{"formula": "TiSi3O8", "sg": "R-3m", "xc": "rigid-ion Morse (force field)", "average volume per atom [A^3/atom]": 18.5}
{"formula": "NbSiC2", "sg": "P3m1", "xc": "PET-OMAD-S (machine-learned potential)", "average volume per atom [A^3/atom]": 12.2}
{"formula": "orthorhombic InAl2SbAs2", "sg": "Imm2, No. 44", "xc": "DFT-PBE", "average volume per atom [A^3/atom]": 27.5}
{"formula": "trigonal HgSiBi2", "sg": "P3m1, No. 156", "case": "at 1.5 GPa", "xc": "DFT-PBEsol", "average volume per atom [A^3/atom]": 32.7}
{"formula": "Ni4FeRu3", "sg": "R-3m", "case": "at 2.5 GPa", "xc": "DFT-PBE", "average volume per atom [A^3/atom]": 12.1}
{"formula": "VMoCo2Si2", "sg": "P-4m2", "case": "at 4.5 GPa", "xc": "DFT-PBE", "average volume per atom [A^3/atom]": 13.4}
{"formula": "orthorhombic RuCo2PtAl4 intermetallic", "sg": "Cmmm, No. 65", "case": "-0.5% biaxial strain in the (001) plane", "xc": "DFT-PBEsol", "average volume per atom [A^3/atom]": 12.4}
{"formula": "tetragonal zirconium tin oxide (ZrSnO4)", "sg": "P-4m2, No. 115", "xc": "PET-OMat-S (machine-learned potential)", "average volume per atom [A^3/atom]": 11.8}
{"formula": "Cd2SeTe", "sg": "P3m1", "case": "-1% uniaxial strain along [1-100]", "xc": "bond-order (force field)", "average volume per atom [A^3/atom]": 30.5}
{"formula": "orthorhombic Mg3PAs", "sg": "Cmme, No. 67", "case": "-3% biaxial strain in the (100) plane", "xc": "DFT-PBE", "average volume per atom [A^3/atom]": 21.9}
{"formula": "tetragonal ordered Si0.5Ge0.5", "sg": "I-4m2, No. 119", "xc": "WC", "average volume per atom [A^3/atom]": 21.4}
{"formula": "cubic bismuth silicide (BiSi3)", "sg": "Im-3m, No. 229", "xc": "WC", "average volume per atom [A^3/atom]": 20.6}
{"formula": "rhombohedral ordered PbSe0.75Te0.25", "sg": "R-3m, No. 166", "xc": "DFT-PBEsol", "average volume per atom [A^3/atom]": 29.6}
{"formula": "rhombohedral HfZrCSe", "sg": "R3m, No. 160", "xc": "WC", "average volume per atom [A^3/atom]": 16.1}
{"formula": "hexagonal ordered In0.5Ga0.5Se", "sg": "P-6m2, No. 187", "xc": "PET-OMAD-S+D3(BJ) (machine-learned potential)", "average volume per atom [A^3/atom]": 25.2}
{"formula": "tetragonal strontium zirconium tin oxide (Sr2ZrSnO6)", "sg": "I4/m, No. 87", "case": "+0.8% uniaxial strain along [001]", "xc": "MACE-MPA-0 (machine-learned potential)", "average volume per atom [A^3/atom]": 14.1}
{"formula": "wurtzite InSb", "sg": "P63mc", "xc": "DFT-PBE", "average volume per atom [A^3/atom]": 36.5, "experimental value": "InSb (F-43m): volume 33.98 Å³/atom (diffraction)"}
{"formula": "monoclinic yttrium tantalum niobium oxide (Y2TaNbO8)", "sg": "P2, No. 3", "xc": "SevenNet-0 (machine-learned potential)", "average volume per atom [A^3/atom]": 12.7}
{"formula": "rhombohedral NbSSe", "sg": "R3m, No. 160", "xc": "optB88-vdW", "average volume per atom [A^3/atom]": 21.0}
{"formula": "Ba2ZrRuO6", "sg": "Fm-3m", "xc": "MACE-MPA-0 (machine-learned potential)", "average volume per atom [A^3/atom]": 14.3}
{"formula": "tetragonal CaOsO2Se", "sg": "P4/mmm, No. 123", "case": "at 9 GPa", "xc": "MACE-MPA-0 (machine-learned potential)", "average volume per atom [A^3/atom]": 14.8}
{"formula": "orthorhombic SnGeSi2S8", "sg": "Pmmm, No. 47", "xc": "PBE+D3", "average volume per atom [A^3/atom]": 19.8}
{"formula": "tiemannite (HgSe)", "case": "at 0.5 GPa", "xc": "DFT-PBE", "average volume per atom [A^3/atom]": 30.5, "experimental value": "HgSe (F-43m) at ambient pressure: volume 27.98 Å³/atom (diffraction)"}
{"formula": "trigonal lanthanum scandium oxide (LaScO3)", "sg": "P3m1, No. 156", "xc": "RPBE", "average volume per atom [A^3/atom]": 14.7, "experimental value": "LaScO3 (Pnma): volume 13.31 Å³/atom (diffraction)"}